Calculated properties

[PW91] 3C-GaP: average volume per atom = 21.2 Å³ per atom; vs measured: volume 20.24 Å³/atom (diffraction)
[MACE-MPA-0 (machine-learned potential)] Ag3PO4 (C2/c): average volume per atom = 14.6 Å³ per atom; vs measured: Ag3PO4 (P-43n): volume 13.68 Å³/atom (diffraction)
[PBEsol] Ta₂NaRbO₆ (P4/mmm, tetragonal): average volume per atom = 12.7 Å³ per atom
[r²SCAN+D3(BJ)] ordered WS₀.₅Se₁.₅ (C2/m, monoclinic): average volume per atom = 19.9 Å³ per atom
[rigid-ion Morse (force field)] SnSiO4 (F-43m): average volume per atom = 22.5 Å³ per atom
[PBEsol] Li2AgF3 (P-3m1): average volume per atom = 9.9 Å³ per atom
[GFN1-xTB (tight binding)] Ge2SiC (P3m1), +3% biaxial strain in the (0001) plane: average volume per atom = 19.0 Å³ per atom
[SevenNet-l3i5 (machine-learned potential)] ordered Hf₀.₇₅Ti₀.₂₅B (Cmmm, orthorhombic), at 9 GPa: average volume per atom = 12.9 Å³ per atom
[PBE+D3(BJ)] rock-salt SiC (Fm-3m): average volume per atom = 8.2 Å³ per atom; vs measured: SiC (R3m): volume 10.33 Å³/atom (diffraction)
[PBE] Al₅Sb₄Bi (I-4m2, tetragonal): average volume per atom = 30.7 Å³ per atom
[LDA] Ru₃YSi₂ (P6/mmm, hexagonal), -1% biaxial strain in the (11-20) plane: average volume per atom = 15.4 Å³ per atom
[PBEsol] ordered NiGe₀.₅Si₀.₅ (P2₁/m, monoclinic), +1.2% uniaxial strain along [100]: average volume per atom = 12.5 Å³ per atom
[PBEsol] SnCdZnO3 (Imm2): average volume per atom = 15.6 Å³ per atom
[PBE] RuWNb₂O₈ (Cmm2, orthorhombic), -1% biaxial strain in the (001) plane: average volume per atom = 11.4 Å³ per atom
[PET-OMAD-S (machine-learned potential)] MoW₂O₉ (Cmmm, orthorhombic), -1% biaxial strain in the (001) plane: average volume per atom = 14.7 Å³ per atom
[r²SCAN] Ir2RuPtSi8 (Pmm2): average volume per atom = 15.3 Å³ per atom
[PBEsol] Al₄TaTi (Imma, orthorhombic), -1.5% uniaxial strain along [010]: average volume per atom = 15.6 Å³ per atom
[PET-MAD-S 1.6 (machine-learned potential)] GaPO₄ (I-4, tetragonal): average volume per atom = 14.8 Å³ per atom; vs measured: GaPO4 (P3121): volume 12.60 Å³/atom (173 K, diffraction)
[MACE-MPA-0 (machine-learned potential)] L12 Pt₃Ni (Pm-3m, cubic), -2.4% biaxial strain in the (110) plane: average volume per atom = 14.4 Å³ per atom
[PBEsol] NbTaLi₂O₆ (R-3, rhombohedral), -2% biaxial strain in the (0001) plane: average volume per atom = 10.3 Å³ per atom
[PBEsol] Te (C2/m, monoclinic), at 2 GPa: average volume per atom = 28.6 Å³ per atom; vs measured: Te (P3121) at ambient pressure: volume 33.99 Å³/atom (diffraction)
[r²SCAN] MgZn2Te3 (Imm2): average volume per atom = 30.3 Å³ per atom
[rev-vdW-DF2] Cu (Fm-3m): average volume per atom = 11.7 Å³ per atom; vs measured: volume 11.58 Å³/atom (diffraction)
[AM05] AlScIn₂O₆ (P-6m2, hexagonal): average volume per atom = 12.0 Å³ per atom